Crystal; Space group; Case; Theory; Remark; Result; expt.
CdZn5S4Se2; P3m1; P dopant on a Se site (PSe) (next to 1 Cd and 3 Zn), 1-in-6 replacement; DFT (PBE); -; "cell length a 3.944 angstrom; c-axis length 19.62 angstrom; average distance from the dopant site to its 4 nearest neighbors 2.374 angstrom; ΔV/V (per-atom volumes) -0.984 %"; -
SiGe; R-3m; (0001) surface, 19.2 Å film, hydrogen-capped; DFT (LDA); doubtful: it includes the strain energy of another functional's geometry; γ (relative to bulk and molecular H2) 0.261 J m⁻²; -
Sr2Sc2CAs2; P-6m2; neutral Sc vacancy (VSc) (6-fold site), 28-atom supercell; DFT (PBEsol); -; electronic density of states near the Fermi level (within about 0.4 eV) 0.551 states/eV per atom; -
As; Cmce; sheet, 1 layer; rev-vdW-DF2; -; IP 4.46 eV; -
In6PAs4Sb; Pm; neutral antisite In on the As sublattice (InAs) (site 1 of 4), vs. pure elements, 24 atoms/cell; PET-MAD-S 1.6 (machine-learned potential); -; defect formation enthalpy ΔH_f 2.23 eV; -
CsMnCl3; R3m; neutral Cs vacancy (site 3 of 3), 30-atom cell; DFT (PBEsol); -; "avg. 1NN radial relaxation around the defect (+ outward, − inward) 0.037 angstrom; max. displacement of host atoms 0.195 angstrom"; -
anatase-type SnO2; I41/amd; neutral Li at an interstitial site (Li_i), 30-atom supercell; DFT (PBE); -; max. displacement of host atoms 0.145 angstrom; -
rock-salt TiN; Fm-3m; (001) surface, 10.6 Å film; PW91; -; electronic density of states near the Fermi level (within about 0.2 eV) 0.436 states/eV per atom; -
SrZrIn6; P4/mmm; Al dopant on an In site (AlIn) (next to 8 In, 2 Sr and 2 Zr), 16.7% Al doping; DFT (PBE); -; electronic density of states near the Fermi level (within about 0.4 eV) 0.491 states/eV per atom; -
Lu2GaAlO6; R3; -; PBE0; -; calculated VBM–CBM gap 6.58 eV; -
HfSnTe4; I-4; neutral Sn vacancy (VSn), biaxially strained by -1.2% in the (001) plane, cell of 30 atoms; DFT (PBE); -; "avg. 1NN radial relaxation around the defect (+ outward, − inward) -0.838 angstrom; max. displacement of host atoms 1.267 angstrom"; -
monoclinic GaAlO3(001) slab; C2/m; slab thickness = 22.2 Å; DFT (PBE); -; calculated VBM–CBM gap 1.95 eV; GaAlO3 (alloy, R-3c): band gap = 6.45 eV (film, XPS energy-loss onset)
GeSiO4; C2; P dopant on an O site (PO) (site 2 of 5), 1-in-24 replacement; HSE06@PBE; doubtful; calculated largest energy gap near the Fermi level 2.716 eV; -
Mg2ZnS3; I-4m2; -; DFT (PBEsol); -; volume 21.4 Å³/atom; -
SrCa2Hg3; P-3m1; -; MACE-MPA-0 (machine-learned potential); -; "shear modulus (VRH average) 16.14 GPa; E_VRH 40.79 GPa; max. Γ phonon freq. (computed cell) 138.3 1/cm; mixing energy relative to SrHg and CaHg in the Pm-3m structure 11.56 meV per atom; isotropic Poisson ratio (VRH) 0.264; polycrystalline longitudinal elastic wave velocity v_l 2.636 km/s"; -
monoclinic CoGe(100) slab; -; slab thickness = 11.4 Å; DFT (PBEsol); -; electronic density of states near the Fermi level (within about 0.2 eV) 0.750 states/eV per atom; -
KNaNb2O6; R3; -; DFT (PBE); -; ΔH_f -2.54 eV atom⁻¹; -
AlPb2VO6; Amm2; -; DFT (LDA); -; "cell length a 7.527 angstrom; lattice parameter b 5.429 angstrom; c-axis length 5.478 angstrom"; -
TaWC; P3m1; neutral C vacancy, 27-atom cell, from the pure elements; PET-OMAD-S (machine-learned potential); -; defect formation enthalpy ΔH_f 1.87 eV; -
InGa3Se4; P3m1; neutral Se vacancy (VSe) (site 4 of 4), 32-atom supercell; PBE+D3(BJ); -; "avg. 1NN radial relaxation around the defect (+ outward, − inward) -0.266 angstrom; max. displacement of host atoms 0.276 angstrom"; -
HfPtS2Se2; Pm; Br dopant on a Se site (BrSe) (next to 2 Hf and 1 Pt), 1-in-8 replacement; vdW-DF-C09; doubtful; "total magnetization of the cell 0.332 μB; highest spin moment of any atom 0.116 μB"; -
Ga2AlAs2Sb; I-4m2; -; DFT (PBE); -; volume 25.7 Å³/atom; -
NiSi; Pmmn; neutral Ni vacancy (VNi), 32-atom supercell; r2SCAN+rVV10; -; electronic density of states near the Fermi level (within about 0.4 eV) 0.282 states/eV per atom; -
NbSe2; R-3m; atomically thin sheet, 3-layer; optB88-vdW; -; electronic density of states near the Fermi level (within about 0.2 eV) 0.683 states/eV per atom; -
InBAs2; P3m1; (11-20) surface, 7.5 Å film; DFT (PBE); -; calculated smallest direct gap 0.836 eV; -
A-type Y2O3(0001) slab; P-3m1; slab thickness = 11.8 Å; DFT (LDA); -; surface formation energy 1.12 J m⁻²; Y2O3 (cubic, Ia-3): mean surface energy = 1.66 J/m² (surface enthalpy)
PdAu; P4/nmm; (100) surface, 7.2 Å film; DFT (LDA); doubtful: it includes the strain energy of another functional's geometry; surface formation energy 1.95 J m⁻²; -
HfGeO4; P21/m; -; SCAN; doubtful; reciprocal of the direction-averaged inverse hole effective mass 2.323 m₀; -
CoCu2; I4/mmm; (001) surface, 11.0 Å film; DFT (LDA); -; magnetization M 0.56 μB per atom; -
BaSrMg2; -; film with its surfaces parallel to the (010) planes, thickness ≈ 8 Å, indices referred to the ordered cell, La substituted for the outermost Ba; DFT (PBE); -; electronic density of states near the Fermi level (within about 0.2 eV) 1.139 states/eV per atom; -
HfTe2; P63mc; atomically thin sheet, 3-layer; DFT (LDA); -; electronic density of states near the Fermi level (within about 0.2 eV) 0.300 states/eV per atom; -
K2PdC2(11-20) slab; P-3m1; slab thickness = 10.4 Å; DFT (PBE); -; E_vac − E_CBM 1.47 eV; -